Pr3MnBi5 (P63/mcm): calculated and measured properties

Lattice constant c: calculated: PBE 6.58 Å | expt.: 6.431 Å (193 K, X-ray diffraction)
Lattice constant a: calculated: PBE 9.693 Å | expt.: 9.585 Å (193 K, X-ray diffraction)
Volume: calculated: r²SCAN 29.69 Å³/atom; r2SCAN+rVV10 29.13 Å³/atom; PBE 29.75 Å³/atom | expt.: 28.43 Å³/atom (193 K, diffraction)